First-principles data

| formula | symmetry | system | functional | result | observed |
|---|---|---|---|---|---|
| Ca7PtGa16Se16S16 | P2 | - | DFT-PBEsol | density 4.35 g/cm³; energy above competing phases 43 meV/atom | - |
| Zr$_{19}$Te$_{20}$ | R3m, No. 160 | - | DFT-PBEsol | volume 23.7 Å³/atom | - |
| InHfPt$_{2}$ | Fm$\bar{3}$m, No. 225 | H interstitial defect (H$_{\mathrm{i}}$) | DFT-PBEsol | binding energy of one added H atom -0.09 eV; volume that one added H atom takes up 0.7 Å³; change of the cell's net moment with one H atom added 0.00 μB | - |
| RbGaS2 | C2/c | - | DFT (r2SCAN) | volume 26.5 Å³/atom | volume 26.01 Å³/atom (293 K, diffraction) |
| Sr$_{3}$TeS$_{2}$ | P$\bar{3}$m1, No. 164 | - | r2SCAN+rVV10 | bulk modulus 47 GPa | - |
| In$_{2}$Mn$_{6}$O$_{9}$ | P$\bar{3}$1m, No. 162 | - | DFT (r2SCAN) | largest atomic moment 4.10 μB; magnetisation 0.00 T; lead of parallel spins over the best other order -78 meV per magnetic atom | - |
| ZrBiBaKO$_{6}$ | F$\bar{4}$3m, No. 216 | - | DFT-PBEsol | bulk modulus 143 GPa | - |
| CuS4O13 | P21/c | - | r2SCAN+U+rVV10 | shear modulus 14 GPa; Young's modulus 33 GPa | - |